DFT results

With HSE06 hybrid DFT, we obtain for trigonal H6 Na1 Rb2 Rh1 (P-3m1) a shear modulus (Hill average) of 8.55 GPa, a Young's modulus (Hill average) of 21.08 GPa, an elastic constant C11 of 29.02 GPa, an elastic constant C12 of 8.66 GPa, an elastic constant C13 of -0.92 GPa and an elastic constant C33 of 47.10 GPa.
Calculations on AgLiAl2Se4 (I-4) with PBE0+SOC yield a volume of 24.0 Å³ per atom.
With HSE06 hybrid DFT, we obtain for cubic Hf3 In1 N4 (Pm-3m) a density of states within about 0.4 eV of the Fermi level of 0.218 states/eV per atom, a highest zone-centre vibration of the computed cell of 489.9 cm⁻¹ and an energy of mixing from HfN and InN in the Fm-3m structure of 118.7 meV/atom.
With HSE06+D3, we obtain for N3Cl (Cmc21) (at 8 GPa) (remark: without LO-TO splitting) a highest zone-center phonon of 2382 cm⁻¹.
Calculations on tetragonal Ag2 Cd1 Ge1 S4 (I-4) (+2.25% biaxial strain in the (001) plane, other dimensions held) with r2SCAN meta-GGA yield a computed band gap of 1.17 eV. Experimentally, unstrained Ag2 Cd1 Ge1 S4 (Pna21) has an optical gap of 2.32 eV (at an unstated temperature, by diffuse reflectance spectroscopy).
With GFN1-xTB (tight binding), we obtain for trigonal Al2 Bi1 Ga2 P3 (P3m1) a bulk modulus of 56 GPa.
Calculations on rhombohedral Mo4 O16 Pb1 Sn3 (R3) with r2SCAN meta-GGA yield a formation energy of -1.91 eV per atom.
Calculations on tetragonal Au2 K1 P2 (I4/mmm) (on the lattice of KRh2P2) with HSE06 hybrid DFT yield a density of states within about 0.2 eV of the Fermi level of 0.463 states/eV per atom.